Calculated properties

Within rVV10, FeSi2C6P6 (space group P-31m, trigonal) is found to have a bulk modulus of 32 GPa.
Cr4Mo3 (space group C2/m, monoclinic) (+0.75% biaxial strain in the (001) plane) was studied in GGA-PBEsol, where its volume equals 13.2 Å³/atom.
Within HSE, Cd2Zn3Se3Te2 (space group R3m) is found to have a formation energy of -0.68 eV/atom.
AuSbO2 (space group R-3m, rhombohedral) (-2% biaxial strain in the (0001) plane) was studied in SCAN, where its volume equals 16.8 Å³/atom.
Zr6PdBi2 (space group P-62m, hexagonal) was studied in rev-vdW-DF2 (remark: doubtful: it includes the strain energy of another functional's geometry), where its formation energy equals -0.42 eV/atom.
Ca2ZnSO6 (space group R-3, rhombohedral) was studied in HSE (remark: without LO-TO splitting), where its highest zone-center phonon equals 819 cm-1.
Co5SnAs2 (space group Immm) was studied in HSE12s, where its calculated band gap equals 0.00 eV.
Within GGA-PBEsol, NaAg2TlSe2 (space group P-3m1, trigonal) is found to have a volume of 23.4 Å³/atom.
L12 Fe3Pt (space group Pm-3m, cubic) (+1% biaxial strain in the (111) plane) was studied in EAM (force field), where its energy relative to the unstrained cell equals 2.109 meV/atom and its mean in-plane stress, positive in tension equals 2.767 GPa.
GeSi5 (space group P2/c, monoclinic) (+2% biaxial strain in the (001) plane) was studied in LDA, where its calculated band gap equals 0.22 eV.
Sr3Nb2O8 (space group R-3m, rhombohedral) was studied in HSE06@PBE, where its calculated band gap equals 5.83 eV.
Within r2SCAN+rVV10, Ca4Ni4Al (space group C2/m, monoclinic) (+1.5% biaxial strain in the (010) plane) is found to have a volume of 20.6 Å³/atom.
Within GGA-PBEsol, D023 MnPd3 (space group I4/mmm) (-3% biaxial strain in the (001) plane) is found to have a density of states within about 0.2 eV of the Fermi level of 0.915 states/eV per atom, a spin polarisation near the Fermi level of -3.95 %, a largest spin moment on one atom of 3.839 μB, an energy relative to the unstrained cell of 16.24 meV/atom and a mean in-plane stress, positive in tension of -6.700 GPa. In experiments on MnPd3 (I4/mmm), the ordered moment is 4 μB (for Mn, give or take 0.2, by neutron diffraction, on a polycrystal).
ScCuP2Se6 (space group P-31c, trigonal) was studied in HSE06+D3(BJ), where its calculated band gap equals 1.70 eV.
Within GGA-PBEsol, BaTa4S6 (space group P4/mmm) is found to have a bulk modulus of 115 GPa.
Within GAM, MgCd3SeTe3 (space group Amm2, orthorhombic) is found to have an electron effective mass of 0.09 m_e.